First-principles data

GGA-PBEsol gives orthorhombic TiZrPbSnO₆ (Pmm2) a lattice constant a of 5.586 Å, a lattice constant b of 5.597 Å, a lattice constant c of 4.331 Å, a density of 6.879 g/cm³ and a mean distance to the nearest neighbour of 2.013 Å.
In experiments on YTaO4 (P2/c), the volume is 12.25 Å³/atom (diffraction). r²SCAN predicts that M'-YTaO4 (P2/c) has a volume of 12.3 Å³/atom.
MS2 gives tetragonal TaHf₄C₅ (I4/mmm) (remark: doubtful: it includes the strain energy of another functional's geometry) a formation energy of -0.93 eV/atom.
GGA-PBEsol gives monoclinic Ge₃Si (C2/m) (-1% biaxial strain in the (001) plane) (remark: without LO-TO splitting) a highest zone-center phonon of 468 cm-1.
GGA-PBE predicts that trigonal Au₈NaK₃ (P3m1) has a lattice constant a of 5.745 Å, a lattice constant c of 9.735 Å, a density of 10.24 g/cm³ and a mean distance to the nearest neighbour of 3.039 Å.
r²SCAN gives orthorhombic GeSi₂O₆ (C222) (remark: doubtful: it includes the strain energy of another functional's geometry) a formation energy of -2.59 eV/atom.
PET-OMAD-S (machine-learned potential) gives rhombohedral HgPbS₂ (R3̄m) (at 2 GPa) (remark: without LO-TO splitting) a highest zone-center phonon of 241 cm-1.
GGA-PBE predicts that Li5Sb (R32) has a density of states within about 0.2 eV of the Fermi level of 0.401 states/eV per atom.
GGA-PBE gives cubic silicon nitride (Si₃N₄) (I4̄3d) (on the lattice of Ge3N4) a mean distance to the nearest neighbour of 1.857 Å and a mean distance from the Si site to its 4 nearest neighbours of 1.857 Å.
PET-OMat-S (machine-learned potential) predicts that tetragonal PtFe₂Ru (P4/mmm) (-1.6% uniaxial strain along [110]) has an energy relative to the unstrained cell of 2.610 meV/atom and a uniaxial stress, positive in tension of -4.155 GPa.
GFN1-xTB (tight binding) gives monoclinic Nb₂W₂S₃Se₅ (Pm) a volume of 17.5 Å³/atom.
rigid-ion Morse (force field) predicts that MgZnAl4O8 (F-43m) (+0.75% biaxial strain in the (111) plane) has a volume of 9.4 Å³/atom.
Experimentally, SnO2 (P42/mnm) has a band gap of 3.5 eV (approximate). optB88-vdW predicts that cassiterite (stannic oxide) has a computed smallest direct gap of 0.491 eV.
GGA-PBEsol gives W2Ni (I4/mmm) (on the lattice of W2Mo) a density of states within about 0.2 eV of the Fermi level of 1.433 states/eV per atom and a mean Fermi velocity of 2.196 10⁵ m/s.
mBJ predicts that ZrGe2O6 (C222) has a hole mass (harmonic mean over directions) of 4.828 m_e.
GGA-PBE gives tetragonal NiCo₂Si₆ (I4/mmm) (-1% biaxial strain in the (001) plane) a density of states within about 0.2 eV of the Fermi level of 0.238 states/eV per atom.
r²SCAN+rVV10 predicts that tetragonal NiCo₅Ti₄ (P4/mmm) (remark: doubtful) has a magnetic moment of 0.48 μB/atom.
PET-OMAD-S (machine-learned potential) gives NaNb4O5F (P4/mmm) (+2% biaxial strain in the (001) plane) a volume of 13.2 Å³/atom.
PBE+U predicts that monoclinic Ni₂Li₇KO₆ (C2/m) has a volume of 11.3 Å³/atom.
PET-MAD-S 1.6 (machine-learned potential) predicts that hexagonal MoTiSe₂S₂ (P6̄m2) (remark: doubtful: it includes the strain energy of another functional's geometry) has a formation energy of -1.02 eV/atom.
GGA-PBEsol predicts that hexagonal HfSiC₂ (P6₃mc) (-1.5% uniaxial strain along [11-20]) has an energy relative to the unstrained cell of 2.197 meV/atom and a uniaxial stress, positive in tension of -3.604 GPa.
GGA-PBEsol predicts that tetragonal RuCaBaO₄ (I4mm) (-2% biaxial strain in the (001) plane) has a volume of 13.2 Å³/atom.
GGA-PBE gives orthorhombic Sn₂GaCo (Cmce) a largest spin moment on one atom of 0.000 μB.
r²SCAN predicts that monoclinic PdPt₃Ge₂Si₂ (Pm) (-1.6% uniaxial strain along [100]) has a longest distance from Pd to its first shell of neighbours of 2.965 Å and a mean transverse strain of 0.538 %.